Calculated properties

Cu4OF5 [P2/c]
functional: r2SCAN+U
magnetic moment: 0.0 μB/atom

C12H25Cl3CuN4 [R3]
functional: r2SCAN+rVV10
magnetic moment: 0.0 μB/atom

Gd2O2(SO4) [C2/c]
functional: r²SCAN
magnetic moment: 0.0 μB/atom

quadruple perovskite LaMn7O12 [C2/m]
functional: r2SCAN+U
magnetic moment: 1.4 μB/atom
measured: net moment = 0.2 μB/atom (a remanent moment, at a low temperature, by magnetisation measurements, on a polycrystal)

Al2PuCl8 [C2/c]
functional: r2SCAN+rVV10
magnetic moment: 0.5 μB/atom

L11 CoPt
functional: r²SCAN
magnetic moment: 1.1 μB/atom
measured: CoPt (L1_0, P4/mmm): saturation moment per atom = 0.95 μB (sample only partially ordered, neutron diffraction)

Rb3TcO3 [Cmcm]
functional: r²SCAN
magnetic moment: 0.0 μB/atom

La3CeCu2O8 [P4mm]
functional: r2SCAN+U
magnetic moment: 0.0 μB/atom

Mn6O7F5 [P1]
functional: r2SCAN+U
magnetic moment: 0.0 μB/atom

Cr2NiPd9 [P4/mmm]
functional: r²SCAN
magnetic moment: 0.0 μB/atom

Cs5Ac2F12 [C2/m]
functional: r²SCAN
magnetic moment: 0.1 μB/atom

LiAmVF6 [P-31c]
functional: r2SCAN+U
magnetic moment: 1.0 μB/atom

YPu2F11 [Ibam]
functional: r2SCAN+U
magnetic moment: 0.0 μB/atom

ScTiIn [Cmcm]
functional: r²SCAN
magnetic moment: 0.0 μB/atom

K2LaPaTe4 [P2/m]
functional: r2SCAN+rVV10
magnetic moment: 0.0 μB/atom

Ba4Mn3O7(BO3) [Amm2]
functional: r2SCAN+U
magnetic moment: 0.0 μB/atom

Ag2MnAuCl8 [P-1]
functional: r2SCAN+U
magnetic moment: 0.3 μB/atom

Na4Cr3VSe8 [R-3m]
functional: r²SCAN
magnetic moment: 0.7 μB/atom

Ti2PdZn3 [Cmmm]
functional: r²SCAN
magnetic moment: 0.2 μB/atom

In2PuO6 [P4_2/mnm]
functional: r²SCAN
magnetic moment: 0.2 μB/atom

Mn5P [Cmmm]
functional: r²SCAN
magnetic moment: 0.4 μB/atom

Cs3Cr2Cl7 [I4/mmm]
functional: r2SCAN+U+rVV10
magnetic moment: 0.7 μB/atom

K3CdF6 [P2_1/c]
functional: r²SCAN
magnetic moment: 0.1 μB/atom

Nb4Fe2In5 [P2/m]
functional: r²SCAN
magnetic moment: 0.0 μB/atom

Sr2CePuN4 [P2/m]
functional: r²SCAN
magnetic moment: 0.0 μB/atom

CsMo3O8 [P-3m1]
functional: r2SCAN+U
magnetic moment: 0.0 μB/atom

Ba2V3F12 [P-1]
functional: r2SCAN+U
magnetic moment: 0.4 μB/atom

VWPd6 [P-6m2]
functional: r²SCAN
magnetic moment: 0.2 μB/atom

Ni3Rh3Ga2 [Pmmm]
functional: r²SCAN
magnetic moment: 0.0 μB/atom

Mn3B7O13Br [F-43c]
functional: r2SCAN+U
magnetic moment: 0.0 μB/atom

Rb4PuO5 [I4/m]
functional: r2SCAN+U
magnetic moment: 0.0 μB/atom

Hf3Fe2Pd [P4/mmm]
functional: r²SCAN
magnetic moment: 0.2 μB/atom